DFT results

zircon-type LuVO4 (I41/amd); HSE06; calculated maximum gap around the Fermi energy 4.480 eV; calculated HOMO-LUMO energy gap ΔE_HL 4.480 eV [observed: optical gap = 3.76 eV (at an unstated temperature, by optical absorption, on a single crystal)]
Ta2Mo2Se5Te3 (P1); r2SCAN+rVV10; density of states within about 0.4 eV of the Fermi energy 0.368 states/eV per atom
ScAlN2 (P3m1), (11-20) face, 8.3 Å film; SCAN; ionization energy 4.6 eV
Ni12ZnSb3 (P4/mmm); LDA (remark: doubtful: it includes the strain energy of another functional's geometry); E_f -0.1 eV per atom